Computed values

BaMnPBi (space group I4/mmm, #139) was studied in PET-OMat-S (machine-learned potential) (remark: without LO-TO splitting), where its maximum zone-center phonon frequency (no LO-TO splitting) equals 290 cm⁻¹.
Experiment gives SiC (3-layer polytype, F-43m) a highest zone-centre phonon of 795 cm⁻¹ (Raman). Within PBEsol, 2H-SiC (space group P63mc) (remark: without LO-TO splitting) is found to have a maximum zone-center phonon frequency (no LO-TO splitting) of 828 cm⁻¹.
Within PBE+D3(BJ), GaInS₂ (space group P6̄m2, #187) (-1.5% uniaxial strain along [0001]) (remark: without LO-TO splitting) is found to have a maximum zone-center phonon frequency (no LO-TO splitting) of 333 cm⁻¹.
Within PBE, RhAl₃N (space group Pm3̄m, #221) (remark: without LO-TO splitting) is found to have a maximum zone-center phonon frequency (no LO-TO splitting) of 573 cm⁻¹.
Within PBEsol, cubic lead zirconate (at 2 GPa) (remark: without LO-TO splitting) is found to have a maximum zone-center phonon frequency (no LO-TO splitting) of 573 cm⁻¹.
In the lab, Te (P3121) shows a highest zone-centre phonon of 142 cm⁻¹ (Raman). trigonal Te (space group P3121) was studied in PBEsol+D3 (remark: without LO-TO splitting), where its maximum zone-center phonon frequency (no LO-TO splitting) equals 128 cm⁻¹.
Within SevenNet-0 (machine-learned potential), WRb₂Cl₃I₃ (space group R3m, #160) (remark: without LO-TO splitting) is found to have a maximum zone-center phonon frequency (no LO-TO splitting) of 303 cm⁻¹.
Measurements on unstrained TiCoSb (half-Heusler, F-43m) find a highest zone-centre phonon of 264 cm⁻¹ (300 K, Raman spectroscopy). half-Heusler titanium cobalt antimonide (space group F4̄3m, #216) (-1.2% uniaxial strain along [110]) was studied in r²SCAN (remark: without LO-TO splitting), where its maximum zone-center phonon frequency (no LO-TO splitting) equals 267 cm⁻¹.
CaSrPCl (space group P4/mmm, #123) was studied in PBEsol (remark: without LO-TO splitting), where its maximum zone-center phonon frequency (no LO-TO splitting) equals 251 cm⁻¹.
Within PBE, alpha-rhodium(III) oxide (+1.6% biaxial strain in the (0001) plane, other dimensions held) (remark: without LO-TO splitting) is found to have a maximum zone-center phonon frequency (no LO-TO splitting) of 556 cm⁻¹.
pyrochlore lutetium hafnate was studied in PBEsol (remark: without LO-TO splitting), where its maximum zone-center phonon frequency (no LO-TO splitting) equals 795 cm⁻¹.
cooperite (platinum(II) sulfide) (+0.75% biaxial strain in the (001) plane) was studied in GFN1-xTB (tight binding) (remark: doubtful: it relaxed to a cell whose proportions differ from the given one's by over 8%; without LO-TO splitting), where its maximum zone-center phonon frequency (no LO-TO splitting) equals 372 cm⁻¹.